Simulation summary

[DFT-r2SCAN] scandium disilicide in P6/mmm: cell volume per atom = 16.8 A^3/atom [experiment: volume 15.02 Å³/atom (diffraction)]
[rev-vdW-DF2] CaCuO2 in Amm2: cell volume per atom = 12.2 A^3/atom
[DFT-r2SCAN] BiSn2Te2 in R-3m: cell volume per atom = 31.8 A^3/atom
[DFT-r2SCAN] NiRhIr in Imm2: cell volume per atom = 12.9 A^3/atom
[r²SCAN+rVV10] Cs2Rb2PtH4 in I4/mmm: cell volume per atom = 26.2 A^3/atom
[DFT-PBE] La4BC4N in Pm: cell volume per atom = 16.7 A^3/atom
[DFT-r2SCAN] NaAlF4 in Cmcm: cell volume per atom = 11.8 A^3/atom [experiment: volume 11.84 Å³/atom (diffraction)]
[DFT-r2SCAN] Cs2CdZrSe4 in Fddd: cell volume per atom = 38.0 A^3/atom
[r²SCAN+rVV10] Li2BaP2 in I4/mmm: cell volume per atom = 19.7 A^3/atom
[DFT-r2SCAN] Cs2AgAlAs2 in Ibam: cell volume per atom = 29.6 A^3/atom
[r²SCAN+rVV10] Na4SrP2 in R-3m: cell volume per atom = 23.5 A^3/atom
[DFT-r2SCAN] Ni2CuAl in Fm-3m: cell volume per atom = 11.3 A^3/atom
[DFT-PBEsol] Cd8Si25C25 in P3m1: cell volume per atom = 11.8 A^3/atom
[r²SCAN+rVV10] AcBrF2 in R-3m: cell volume per atom = 21.7 A^3/atom
[DFT-HSE06] La3BiO6 in P-3m1: cell volume per atom = 16.0 A^3/atom
[DFT-r2SCAN] EuRu4P12 in Im-3: cell volume per atom = 15.4 A^3/atom